DFT results

According to r2SCAN+SOC, Ta_Sr (next to 6 Ba and 8 Sr) in Ba₃Sr₄ (No. 139) (1/20 substitution) has a density of states N(E) averaged over approximately E_F ± 0.4 eV of 1.505 states/eV per atom.

According to DFT-HSE06, the (001) surface of LaFeSi2 (Cmcm) (8.0 Å film) (remark: doubtful: it includes the strain energy of another functional's geometry) has a surface energy of 0.73 J m⁻².

According to r2SCAN+D3(BJ), a nanosheet of ScAlCl₆ (No. 146) (1L) has an IP of 8.39 eV.

At the DFT-HSE06 level, the UNi₂As₂ (100) surface (No. 129) (8.3 Å slab) shows a total magnetic moment per atom of 0.68 μB per atom.

According to DFT-HSE06, Nb2Mn3Pt (R-3m) has a density of states N(E) averaged over approximately E_F ± 0.4 eV of 0.556 states/eV per atom.

According to DFT-PBEsol, Hf4TiZn5 (P4/mmm) has a minimum optical phonon frequency ω_min at the Γ point (imaginary modes negative) of 55.20 cm^-1.

According to DFT-PBEsol, In₆AlGa₃P₁₀ (No. 6) has an average distance between Al and its 4 nearest neighbours of 2.413 Å and an average distance between Ga and its 4 nearest neighbours of 2.413 Å.

At the DFT-HSE06 level, Cl_O (site 1 of 3) in B-V₂O₅ (No. 15) (10% Cl doping) (remark: doubtful) shows a computed max. energy gap near E_F of 1.331 eV. Experiment gives undoped V2O5 (Pmmn) an optical gap of 2.31 eV (powder, diffuse reflectance).

According to DFT-PBEsol, a neutral W vacancy in Ti5WRu4 (P4/mmm) (40-atom cell, from the pure elements) has a defect formation energy of 1.91 eV.

According to MS0, Ti substituting for Zn in spinel ZnGa2O4 (Fd-3m) (25% Ti) (remark: doubtful: the moment doesn't fit the electron count, so bands are partly filled on this k-mesh) has a net magnetic moment of the simulation cell (spin only) of 1.708 μB and a highest spin magnetic moment among all atomic sites of 1.487 μB.

At the PET-OMat-S (machine-learned potential) level, Naᵢ⁰ in NaSr₄B₃N₆ (No. 229) (28-site supercell, all Δμ = 0 relative to the elemental phases) shows a defect formation energy of 3.01 eV.

At the DFT-PBEsol level, the BaMgBiF (100) surface (No. 129) (11.6 Å slab) shows a surface energy of 0.62 J m⁻².